{"formula": "Fe3Sn", "sg": "Pm-3m", "xc": "GGA-PBE", "V/N [Å³ per atom]": 13.8, "measured": "Fe3Sn (P63/mmc): volume = 13.98 Å³/atom (diffraction)"}
{"formula": "Sr2RuN2", "sg": "I4/mmm", "case": "compare: mixture", "xc": "GGA-PBEsol", "PBEsol band gap [eV]": 0.00}
{"formula": "Cs2Au2Hg", "sg": "I4/mmm", "xc": "GGA-PBE", "formation enthalpy [eV/atom]": -0.23}
{"formula": "monoclinic Li7B2N4(N3)", "sg": "Cm, no. 8", "xc": "r²SCAN", "formation enthalpy [eV/atom]": -0.71}
{"formula": "rhombohedral LiU2O6", "sg": "R3, no. 146", "xc": "r2SCAN+U", "remark": "the magnetic order is undecided", "site magnetic moment (max.) [μ_B]": 0.90, "μ_0M_s [T]": 0.09, "energy advantage of parallel spin alignment over the best alternative arrangement [meV per magnetic atom]": -0.1}
{"formula": "Al2S3", "sg": "Cc", "xc": "r²SCAN", "crystallographic density D_x [g cm⁻³]": 2.28, "crystal binding energy relative to isolated atoms [eV/atom]": 4.45, "measured": "Al2S3 (P61): cohesive energy = 4.59 eV per atom (heats of formation); Al2S3 (wurtzite, P63mc): density = 2.55 g/cm³"}
{"formula": "LaIr3PbB", "sg": "P6/mmm", "xc": "r²SCAN", "magnetic moment [μ_B/atom]": 0.00}
{"formula": "monoclinic NaBiO2", "sg": "Cc, no. 9", "xc": "HSE", "computed energy band gap [eV]": 2.25}
{"formula": "Cr3GeN", "sg": "P4/mbm", "case": "no spin", "xc": "r²SCAN", "bulk modulus B [GPa]": 263}
{"formula": "tetragonal NaFeP", "sg": "P4/nmm, no. 129", "xc": "r²SCAN", "V/N [Å³ per atom]": 17.1}
{"formula": "monoclinic BaH(NH2)", "sg": "P21/m, no. 11", "xc": "r²SCAN", "crystallographic density D_x [g cm⁻³]": 4.07, "signed distance to the hull of all other phases (positive above) [meV atom⁻¹]": -17, "crystal binding energy relative to isolated atoms [eV/atom]": 3.40}
{"formula": "Sr3Zr2O7", "sg": "Cmc21", "xc": "r²SCAN", "crystallographic density D_x [g cm⁻³]": 5.21, "signed distance to the hull of all other phases (positive above) [meV atom⁻¹]": 7, "crystal binding energy relative to isolated atoms [eV/atom]": 6.54}